Computed values

chalcopyrite MgGeAs2 by PET-OMAD-S (machine-learned potential) => ΔEf -0.23 eV/atom
S1 Te1 Zn2 in R3m, #160, -1.5% uniaxial strain along [0001] by HSE06@PBE => calculated Eg 1.18 eV; vs measured: unstrained ZnS0.5Te0.5 (alloy): band gap 2.36 eV
K1 P1 Sn1 in P63/mmc, #194, on the lattice of KZnP by rSCAN => calculated Eg 0.00 eV
B2 LuIr in Pm-3m, #221 by DFT (PBEsol) => ΔEf -0.89 eV/atom; vs measured: formation enthalpy -171 kJ/mol (298 K, high temperature calorimetry)
N4 Nb2 Ti1 Zr1 in I-4m2, #119 by SCAN => mean density of states in a window of roughly ±0.2 eV centred on EF 0.453 states/eV per atom
zinc-blende GaAs in F-43m, #216 by DFT (PBEsol) => atomic volume 22.7 Å³ per atom; vs measured: volume 22.59 Å³/atom (diffraction)
Au2 Ba1 in P6/mmm, #191, +1% biaxial strain in the (10-10) plane by DFT-LDA => calculated Eg 0.00 eV
InAlN2 in R-3m, on the lattice of ScAlN2 by DFT (PBEsol) => Voigt–Reuss–Hill shear modulus 167.1 GPa, Young's modulus E in the Hill approximation 418.9 GPa, elastic constant C11 500.5 GPa, elastic constant C12 173.2 GPa, elastic constant C13 163.5 GPa
Ti2AlC MAX phase by DFT (r2SCAN) => atomic volume 13.9 Å³ per atom
zinc-blende BeSe in F-43m by GW (G₀W₀@LDA) => calculated Eg 3.64 eV; vs measured: band gap 4.2 eV
α-NaFeO2-type NaInO2 in R-3m, on the lattice of CuInO2 by TPSS => CBM effective mass 0.26 m0
Mg1 Te1 in Cmc21, #36 by GLLB-SC => calculated Eg 4.57 eV; vs measured: Mg1 Te1 (F-43m): band gap 3.67 eV (2 K)
MgCN2 in R-3m, +1.2% biaxial strain in the (0001) plane by DFT (PBEsol) => elastic constant C13 56.45 GPa, elastic constant C33 360.8 GPa, elastic constant C44 4.88 GPa, total energy per atom referenced to zero strain 1.451 meV atom⁻¹, average in-plane normal stress (+ tensile, − compressive) 1.985 GPa, Poisson's ratio (Voigt–Reuss–Hill average) 0.371
Ca2 N1 in R-3m, #166, +0.75% biaxial strain in the (0001) plane by PBE+D3(BJ) => calculated Eg 0.00 eV
Li2 O1 in Fm-3m, #225, at 8 GPa by DFT (PBEsol) => lattice parameter along the a axis 4.463 Å, crystallographic density Dx 2.232 g/cc, mean NN distance 1.933 Å, smallest first-neighbour distance of lithium 1.933 Å, maximum first-shell bond length around lithium 1.933 Å, volume strain εV -7.780 %; vs measured: Li2 O1 (Fm-3m) at ambient pressure: density 2.013 g/cm³ (given as specific gravity); Li2 O1 (fluorite, Fm-3m) at ambient pressure: a = 4.61 Å
antiperovskite Na3OCl, +1% biaxial strain in the (001) plane by DFT (PBEsol) => lowest q = 0 optical phonon frequency ν_opt (minus sign if imaginary) 65.44 cm-1
cubic BAs in F-43m, #216, +2.25% biaxial strain in the (001) plane by hybrid DFT (HSE06) => calculated Eg 1.41 eV; vs measured: unstrained BAs (cubic (zinc blende), F-43m): band gap 1.82 eV (single crystal, 300 K, UV-visible absorption)
Zr2MoC in P63/mmc by DFT (r2SCAN) => ΔEf -0.25 eV/atom
rock-salt SnSe in Fm-3m by PET-OMAD-S (machine-learned potential) => Poisson's ratio (Voigt–Reuss–Hill average) 0.325, polycrystalline longitudinal elastic wave velocity vl 3.720 km/s, speed of sound (shear waves, polycrystal) 1.895 km/s, ΘD (elastic) 212.6 K; vs measured: SnSe (Pnma): transverse speed of sound 1250 m/s (ultrasonic pulse echo); SnSe (orthorhombic distorted rock salt, Pnma): Debye temperature 188 K (300 K); SnSe (α, Pnma): Poisson's ratio 0.22, longitudinal speed of sound 2717 m/s
C1 N1 Nb1 Ti1 in P3m1, #156 by DFT (PBEsol) => ΘD (elastic) 642.8 K
CdCl2-type CdBr2 in R-3m by PBE+D3(BJ) => calculated Eg 2.72 eV; vs measured: optical gap 4.96 eV (lowest exciton absorption band)
HfNiGe in F-43m by DFT (r2SCAN) => elastic constant C44 96.30 GPa, Poisson's ratio (Voigt–Reuss–Hill average) 0.255, polycrystalline longitudinal elastic wave velocity vl 5.212 km/s, speed of sound (shear waves, polycrystal) 2.989 km/s, ΘD (elastic) 388.8 K
PtCu3 in Pm-3m, at 9 GPa by DFT (PBEsol) => lattice parameter along the a axis 3.618 Å, crystallographic density Dx 13.53 g/cc, mean NN distance 2.558 Å, smallest first-neighbour distance of platinum 2.558 Å, maximum first-shell bond length around platinum 2.558 Å, volume strain εV -4.013 %; vs measured: PtCu3 (cubic, Pm-3m) at ambient pressure: a = 3.717 Å
Heusler ScPd2Sn in Fm-3m by vdW-DF2 => mean density of states in a window of roughly ±0.2 eV centred on EF 0.593 states/eV per atom, Fermi-surface average of vF 4.756 10⁵ m/s
Ca1 F2 in Fm-3m, #225, +4.5% biaxial strain in the (001) plane, other dimensions held by DFT-LDA => calculated direct band gap 6.736 eV; vs measured: unstrained Ca1 F2 (fluorite, Fm-3m): smallest direct gap 11.7 eV (single crystal, Γ15-Γ1 interband transition, above exciton peak, reflection spectra)
rhombohedral BaTiO3, +1.5% uniaxial strain along [0001] by DFT (r2SCAN) => CBM effective mass 1.06 m0; vs measured: BaTiO3 (P4mm): electron mass 6.5 m_e (n-type)
Ag3 Ir1 in P-6m2, #187 by DFT (r2SCAN) => atomic volume 16.2 Å³ per atom
rutile-type IrO2, at 4.5 GPa by DFT (r2SCAN) => mean density of states in a window of roughly ±0.2 eV centred on EF 0.461 states/eV per atom, direction-averaged Drude plasma frequency 3.980 eV, ωp (basal plane) 4.312 eV, intraband plasma frequency ωp (E ∥ c) 3.213 eV, ⟨ρλ⟩ (orientational average) 11.83 10⁻¹⁶ Ω m², in-plane ρλ product 10.49 10⁻¹⁶ Ω m²
T2-MgAl2C2 in P-3m1, #164, +2% uniaxial strain along [11-20], other dimensions held by PBEsol+D3(BJ) => CBM effective mass 0.36 m0
MoTaW2 in P4mm by DFT (r2SCAN) => mean density of states in a window of roughly ±0.2 eV centred on EF 0.395 states/eV per atom, Fermi-surface average of vF 7.625 10⁵ m/s, Voigt–Reuss–Hill shear modulus 125.3 GPa, Young's modulus E in the Hill approximation 326.9 GPa, elastic constant C11 482.8 GPa, elastic constant C12 178.3 GPa
I1 Li1 in P63/mmc, #194 by DFT (PBEsol) => ΔEf -1.39 eV/atom; vs measured: I1 Li1 (cubic, Fm-3m): formation enthalpy -271 kJ/mol
Al1 Ge1 Y1 in I41md, #109 by PET-OMat-S (machine-learned potential) => atomic volume 21.1 Å³ per atom; vs measured: Al1 Ge1 Y1 (Cmcm): volume 20.31 Å³/atom (diffraction)